- tetragonal CaB2C2 (space group I4/mcm): r2SCAN with the gap of HSE06, with independent particles 248 nm k value of the film 0.77, optical constant n of the film at a wavelength of 248 nm 1.89
- trigonal Bi2Te (space group P-3m1): r2SCAN+D4 E_f -0.15 eV atom⁻¹
- orthorhombic ZnCu2SiTe2S2 (space group Fmm2), temperature: 300: DFT-r2SCAN maximum directional lattice thermal conductivity at 300 K from the Boltzmann transport equation with r2SCAN 5.56 W/(m·K), mean κ_lat at 300 K with no phonon–isotope scattering (r2SCAN phonon BTE) 4.90 W/(m·K), four-phonon scattering fraction for heat-carrying modes at 300 K from the Boltzmann transport equation with r2SCAN 16.1 %, Λ at κ_cum/κ_L = 0.5 (r2SCAN phonon BTE, 300 K) 87.4 nm, κ_L along a at 300 K (BTE, r2SCAN) 4.86 W/(m·K), lattice thermal conductivity along the b axis at 300 K (BTE, r2SCAN) 5.56 W/(m·K)
- cubic Ni6MnAs (space group Fm-3m): DFT-r2SCAN highest magnetic moment on any atom 3.56 Bohr magnetons, volume magnetization μ_0M 0.89 T, spin polarization ratio at the Fermi energy (absolute value) 25 %, energy of the lowest non-ferromagnetic order relative to the ferromagnetic state 33 meV per magnetic atom
- orthorhombic NiNb2Si2 (space group Immm), (011) slab, spin polarization neglected: DFT-r2SCAN E_vac − E_F 4.43 eV
- NiAs-type BaO (space group P63/mmc): DFT-r2SCAN bulk modulus B 75 GPa [observed: BaO (Fm-3m): bulk modulus = 75.4 GPa]
- orthorhombic CrCuCs2S4 (space group Fddd): DFT-r2SCAN E_f -1.02 eV atom⁻¹
- triclinic VPO5H (space group P-1): r2SCAN+U net magnetization 0.12 Bohr magnetons per atom
- Na3CuO2 (space group Ibam): DFT-r2SCAN static dielectric constant κ 6.9
- TaVO4 (space group I41md): Boltzmann equation in the hybrid HSE06 (remark: without scattering by spins) lattice thermal conductivity anisotropy ratio κ_max/κ_min at 300 K (BTE, HSE06) 1.05, κ_L along the lowest-κ direction at 300 K (HSE06, BTE) 12.22 W/(m·K), orientation-averaged phonon thermal conductivity at 300 K calculated with the HSE06 hybrid functional 12.66 W/(m·K)
- orthorhombic K5AsS4Br2 (space group Amm2), (111) slab: r2SCAN+rVV10 surface energy per unit area 0.29 J/m2
- rhombohedral bismuth arsenide (space group R3m), (01-12) slab: r2SCAN+D4 surface energy per unit area 0.46 J/m2
- orthorhombic AgCa (space group Cmcm), (150) slab: r2SCAN+rVV10 E_vac − E_F 3.03 eV
- Hf2ZrO (space group Cc): r2SCAN+rVV10 E_f -1.52 eV atom⁻¹
- Ag2CdSiS4 (space group Pc), temperature: 300, grain: 20: DFT-r2SCAN maximum directional lattice thermal conductivity at 300 K from the Boltzmann transport equation with r2SCAN 0.55 W/(m·K), mean κ_lat at 300 K with no phonon–isotope scattering (r2SCAN phonon BTE) 0.50 W/(m·K), four-phonon scattering fraction for heat-carrying modes at 300 K from the Boltzmann transport equation with r2SCAN 30.4 %, Λ at κ_cum/κ_L = 0.5 (r2SCAN phonon BTE, 300 K) 23.3 nm, κ_L along a at 300 K (BTE, r2SCAN) 0.47 W/(m·K), lattice thermal conductivity along the b axis at 300 K (BTE, r2SCAN) 0.48 W/(m·K)
- orthorhombic Mn3Ni2O8 (space group Pmn2_1): Meep, on r2SCAN+U with the gap of HSE06 wire-grid extinction ratio (ER) at λ = 248 nm 42.7 dB, wire-grid transmission for the passed polarisation at 248 nm 40 %
- melilite-type ZnCa2Si2O7: DFT-r2SCAN net magnetization 0.00 Bohr magnetons per atom
- monoclinic barium digermanate (space group C2/c): DD-r2SCANH with spin-orbit coupling excess of the smallest direct bandgap over the fundamental bandgap at the DD-r2SCANH level 0.00 eV
- K2Hg3Ge2Se8 (space group Aea2): DFT-r2SCAN computed band gap E_g 1.33 eV
- La6MoO12 (space group R-3), (21-31) surface: r2SCAN+rVV10 ionization energy 5.49 eV
- defect chalcopyrite cadmium indium selenide (space group I-4): derived from AMSET without the carriers' screening of phonons (r2SCAN's bands fitted to HSE06's, with spin-orbit coupling), and from the phonons' Boltzmann equation (r2SCAN+rVV10) peak n-type ZT at 900 K with the lattice thermal conductivity scaled from 300 K 0.337
- RbMnO2 (space group P-1): DFT-r2SCAN G 21 GPa, E 55 GPa
- monoclinic MoBiO4 (space group P2_1/c), temperature: 300: DFT-r2SCAN four-phonon scattering fraction for heat-carrying modes at 300 K from the Boltzmann transport equation with r2SCAN 7.7 %, Λ at κ_cum/κ_L = 0.5 (r2SCAN phonon BTE, 300 K) 14.8 nm
- monoclinic Ni3ZrGe2 (space group C2/m): r2SCAN+rVV10 density 8.33 g/cm3, energy relative to the most stable decomposition products 20 meV per atom, E_coh per atom 5.37 eV atom⁻¹, density of states at the Fermi energy 0.50 per eV per atom
- hexagonal Ni2SbTe (space group P-6m2): Ziman's formula (on r2SCAN's electron-phonon coupling, with PBEsol's spin-orbit correction) temperature coefficient of the phonon-limited resistivity at 300 K (r2SCAN, with any spin-orbit correction) 0.354 % per K
- CaLaGa2 (space group Amm2): r2SCAN+rVV10 density 4.91 g/cm3, energy relative to the most stable decomposition products 28 meV per atom, E_coh per atom 3.74 eV atom⁻¹, density of states at the Fermi energy 0.69 per eV per atom
- hexagonal Co5Si3 (space group P6_3/mcm): DFT-r2SCAN E_f -0.31 eV atom⁻¹
- tetragonal PbLi2GeO4 (space group I-42m): DFT-HSE06 cell volume per atom 12.1 Å^3/atom
- orthorhombic barium metasilicate (space group P2_12_12_1), wavelength: 184, thickness: 2000, diameter: 50, bias: 3, gap: HSE06, bands: semilocal: a photodiode's simulation (drift-diffusion, with HSE06's gap and AMSET on r2SCAN's bands) photodiode cut-off frequency 0.06 GHz, quantum efficiency under 184 nm illumination 55 %, product of 3 dB bandwidth and QE 0.03 GHz, photocurrent density at saturation 23.5 A/cm²
- La4Bi2O9 (space group P1): AMSET without the carriers' screening of phonons (r2SCAN's bands fitted to HSE06's, with spin-orbit coupling) μ_e (AMSET, 900 K) 0.0 cm² V⁻¹ s⁻¹, peak n-type thermoelectric power factor S²σ at 900 K from AMSET 0.7 μW/(cm K²), S (AMSET, n_e = 10¹⁹ cm⁻³, T = 900 K) -478 uV/K, maximum n-type thermoelectric figure of merit at 900 K for an assumed κ_L 0.06, μ_e (AMSET, 900 K, second-best axis) 0.0 cm² V⁻¹ s⁻¹, 1/τ_POP (electrons, pure crystal, 900 K) 1228.5 per ps
- orthorhombic Ti2B3 (space group Cmcm): DFT-r2SCAN cell volume per atom 9.3 Å^3/atom
- tetragonal SnBaSb2 (space group I4/mcm): r2SCAN+rVV10 G 21 GPa, E 53 GPa